triclinic Zr13V2Ni12Al3 (P1), short dopant–dopant distance by hybrid DFT (HSE06) (remark: doubtful: it includes the strain energy of another functional's geometry) => pair interaction energy E_int (negative values indicate attraction) 0.725 eV
trigonal Ba2Mg6Ge3 (P31m), Ga_Ge, substitution level 1/9 by DFT (r2SCAN) => density of states within about 0.4 eV of the Fermi energy 0.363 states/eV per atom
cubic Ti2VIr (Fm-3m) by LAK => density of states within about 0.4 eV of the Fermi energy 0.652 states/eV per atom, degree of spin polarisation around EF -78.01 %, maximum site-projected spin moment 2.005 μB
SrAg2GaGe (I4mm), Zn substituting for Ag, 1 in 10 by r2SCAN+SOC => density of states within about 0.4 eV of the Fermi energy 0.360 states/eV per atom
orthorhombic NbIr (Pmma), Pt_Nb (site 2 of 2), substitution level 1/12 by DFT (r2SCAN) => a 13.72 Å, unit-cell edge length b 2.843 Å, lattice parameter c 4.837 Å, average nearest-neighbor distance at the 12-coordinate dopant site 2.797 Å, volume change per atom -0.888 %
trigonal Nb3WCr8 (P3m1), substitutional vanadium on the niobium site (next to 12 Cr, 3 Nb and 1 W), substitution level 1/9 by DFT-PBEsol => substitution energy 0.31 eV
rhombohedral InGa2B2As5 (R3m), Si_B (site 2 of 2), substitution level 1/8 by DFT (r2SCAN) (remark: doubtful) => substitution energy -0.54 eV
tetragonal Ba4AsP(101) surface (P4/mmm), 8.8 Å thick by DFT (r2SCAN) => surface energy per unit area 0.36 J/m²
Bi4SeS (P-3m1), I substituting for Se, 1 in 6 by optB88-vdW => density of states within about 0.4 eV of the Fermi energy 0.455 states/eV per atom
monoclinic magnesium tetraphosphide (P21/c) by hybrid DFT (HSE06) => a 5.158 Å, unit-cell edge length b 5.080 Å, lattice parameter c 7.525 Å, mass per unit volume 2.524 g/cc, average nearest-neighbor distance ⟨dNN⟩ 2.261 Å, ∠(a, c) of the conventional cell 98.48 °; vs experimental value: a = 5.144, b = 5.085, c = 7.526 Å (on the paper's own axes), density 2.56 g/cm³ (CdP4 type, powder, directly measured density)
cubic PtCu3 (Pm-3m), Cd_Cu, substitution level 1/24 by SOGGA => density of states within about 0.4 eV of the Fermi energy 0.435 states/eV per atom
tetragonal Zr4Au3In (P4/mmm), Zr_In[0], pure-element reservoirs, 32-atom supercell by DFT (r2SCAN) => formation enthalpy 0.97 eV